YRu2Si2 (I4/mmm)
functional: DFT (r2SCAN)
cell volume per atom: 16.6 Å^3/atom

Li₂SO₄ (Cmcm)
functional: DFT (r2SCAN)
cell volume per atom: 9.7 Å^3/atom
expt.: Li2SO4 (P21/c): volume = 11.70 Å³/atom (diffraction)

FeB-type LaSi (Pnma)
functional: DFT (r2SCAN)
cell volume per atom: 25.9 Å^3/atom
expt.: volume = 25.16 Å³/atom (diffraction)

Al₄MgBa₂Si (P4mm)
functional: DFT (PBE)
cell volume per atom: 25.7 Å^3/atom

Sc2Ir3Ge (P63/mmc)
functional: DFT (r2SCAN)
cell volume per atom: 16.3 Å^3/atom

GaInS₃ (P1̄)
functional: DFT (r2SCAN)
cell volume per atom: 23.9 Å^3/atom

GaZrCu₂ (Fm3̄m)
functional: DFT (PBE)
cell volume per atom: 15.2 Å^3/atom

CrLaSe₃ (Pnma)
functional: r2SCAN+rVV10
cell volume per atom: 22.4 Å^3/atom

V₂Zr₃As₃ (P4/nmm)
functional: r2SCAN+rVV10
cell volume per atom: 17.4 Å^3/atom

ordered CsSe₀.₅S₀.₅ (Imm2)
functional: r2SCAN+rVV10
cell volume per atom: 44.4 Å^3/atom

BaMoP₂O₈ (C2/m)
functional: DFT (r2SCAN)
cell volume per atom: 14.2 Å^3/atom
expt.: volume = 14.06 Å³/atom (diffraction)

MoPoO₆ (R3̄)
functional: r2SCAN+U
cell volume per atom: 12.8 Å^3/atom

Hf₈CaRb₂N₁₂ (C2/m)
functional: DFT (r2SCAN)
cell volume per atom: 14.7 Å^3/atom

SnYI (Pmmn)
functional: r2SCAN+rVV10
cell volume per atom: 37.9 Å^3/atom

TiLa₂SeS₄ (Pnma)
functional: r2SCAN+rVV10
cell volume per atom: 21.6 Å^3/atom

InKO₂ (R3̄m)
functional: optB86b-vdW
cell volume per atom: 14.6 Å^3/atom

Al₂AuCa (Cmcm)
functional: DFT (r2SCAN)
cell volume per atom: 20.1 Å^3/atom

Pb2BiO2(PO4) (Pnma)
functional: DFT (r2SCAN)
cell volume per atom: 16.3 Å^3/atom

ScTbCl₆ (P4₂nm)
functional: r2SCAN+rVV10
cell volume per atom: 26.8 Å^3/atom

VAg₃S₄ (I4̄2m)
functional: DFT (r2SCAN)
cell volume per atom: 22.2 Å^3/atom

CaHfB₂O₆ (R3̄)
functional: DFT (r2SCAN)
cell volume per atom: 11.2 Å^3/atom

CoLaSi (P4/nmm)
functional: DFT (PBE)
cell volume per atom: 20.1 Å^3/atom

CsLiIr4Si4 (P4mm)
functional: DFT (PBE)
cell volume per atom: 20.3 Å^3/atom

Cs2BeGeO4 (F-43m)
functional: DFT (r2SCAN)
cell volume per atom: 15.7 Å^3/atom